compound & symmetry & system & measured & functional & remark & result \\
\hline
Pb$_{4}$GeSe$_{3}$Te$_{2}$ & Cm, #8 & - & - & PET-OMAD-S (machine-learned potential) & - & formation energy -0.4 eV/atom \\
Zr$_{5}$CN$_{4}$ & R-3m, #166 & +1.6% biaxial strain parallel to (10-10), zero out-of-plane strain & - & PBEsol & - & mean distance to the nearest neighbour 2.291 Å; shortest distance from C to its first shell of neighbours 2.301 Å; longest distance from C to its first shell of neighbours 2.316 Å \\
KPdF$_{3}$ & Pm-3m, #221 & - & - & SevenNet-0 (machine-learned potential) & - & volume 16 Å³/atom \\
LaCo$_{5}$ & Cccm, #66 & -3.6% [010] uniaxial strain & unstrained LaCo5 (P6/mmm): volume = 14.96 Å³/atom (diffraction) & CHGNet 0.3.0 (machine-learned potential) & - & volume 14 Å³/atom \\
TiVO$_{4}$ & P2$_{1}$/c, #14 & - & - & LDA & - & formation energy -3.1 eV/atom \\
W4MoN5 & Cm & - & - & r²SCAN & - & lattice constant a 12.57 Å; lattice constant b 2.859 Å; lattice constant c 5.745 Å; density 14.62 g/cm³; mean distance to the nearest neighbour 2.168 Å; β of the conventional cell 97.17 ° \\
Pt$_{3}$Cu & Pmmm, #47 & under 10 GPa pressure & - & MEAM (force field) & - & volume 14 Å³/atom \\
SiO2 & P6222 & +2% biaxial strain in the (0001) plane & - & PBEsol & - & strain normal to the (0001) plane -2.449 % \\
Ni$_{3}$Cu$_{4}$ & I4/mmm, #139 & - & - & EAM (force field) & without LO-TO splitting & highest zone-center phonon 266 cm-1 \\
Na$_{2}$CdSnSe$_{4}$ & I-42m, #121 & - & - & PBEsol & - & density 5.012 g/cm³; mean distance to the nearest neighbour 2.730 Å; lattice constant a 7.616 Å; lattice constant c 6.774 Å; mean distance from the Se site to its 2 nearest neighbours 2.617 Å \\
zinc-blende GaAs & F-43m & +1.5% biaxial strain in the (001) plane & unstrained GaAs (F-43m): highest zone-centre phonon = 269 cm⁻¹ (far-infrared ellipsometry) & revPBE & without LO-TO splitting & highest zone-center phonon 246 cm-1 \\
CdZn$_{5}$S$_{3}$Se$_{3}$ & P3m1, #156 & shear strain of +0.75% between the [1-100] and [11-20] directions & - & HSE06@PBE & - & theoretical smallest direct gap 2.086 eV \\
CoNiAl$_{2}$ & P2/m, #10 & (010) biaxial strain, ε = -0.75% & - & PBEsol & - & density of states within about 0.2 eV of the Fermi level 0.718 states/eV per atom; mean Fermi velocity 3.397 10⁵ m/s; spin polarisation near the Fermi level -27.26 %; largest spin moment on one atom 0.527 μB; energy relative to the unstrained cell 1.266 meV/atom; mean in-plane stress, positive in tension -2.258 GPa \\
NbWCN & Pmm2, #25 & - & - & PW91 & - & density of states within about 0.2 eV of the Fermi level 0.118 states/eV per atom \\
AgIn & P-6m2, #187 & +2.25% [11-20] uniaxial strain & - & RPBE & - & volume 23 Å³/atom \\
Ru$_{2}$Cl$_{5}$Br & Amm2, #38 & (001) biaxial strain, ε = -1.5% & - & PBE+D3(BJ) & - & density of states within about 0.2 eV of the Fermi level 0.680 states/eV per atom; mean in-plane stress, positive in tension -1.210 GPa \\
SiGe & P-6m2, #187 & (10-10) biaxial strain, ε = -1.5% & Si0.5Ge0.5 (alloy, amorphous): optical gap = 1.43 eV (film, hydrogenated a-Si,Ge:H, about 50 at.% Ge, magnetron sputtered, Tauc plot) & LDA & doubtful: the gap is so narrow that the bands may be crossed or inverted & theoretical band gap 0.1 eV \\
A15 V3Ge & Pm-3n & -0.75% uniaxial strain along [001] & unstrained V3Ge (Pm-3n): volume = 13.69 Å³/atom (diffraction) & PET-OMat-S (machine-learned potential) & - & volume 13 Å³/atom \\
Ga$_{5}$P$_{2}$As$_{3}$ & R3m, #160 & - & - & PBE & - & hole mass (harmonic mean over directions) 0.090 m_e \\
HfZrN$_{2}$F$_{2}$ & P-4m2, #115 & under uniaxial strain of +3% in the [110] direction, other dimensions fixed & - & PBEsol & - & mean distance to the nearest neighbour 2.235 Å; shortest distance from N to its first shell of neighbours 2.242 Å; longest distance from N to its first shell of neighbours 2.244 Å \\
Ni & Fm-3m & - & saturation moment per atom = 0.6 μB (fcc) & LDA & - & magnetic moment 0.6 μB/atom \\
MnCd$_{2}$Al & Fm-3m, #225 & - & - & LDA & - & magnetic moment 0.9 μB/atom \\
Sr$_{2}$RuNbO$_{6}$ & P4/mmm, #123 & - & - & r²SCAN & doubtful & spin polarisation near the Fermi level -78.49 % \\
LuAlO$_{3}$ (lutetium orthoaluminate) & R-3c, #167 & - & - & MACE-MPA-0 (machine-learned potential) & - & lowest optical phonon at the zone centre (negative if imaginary) -47.16 cm⁻¹ \\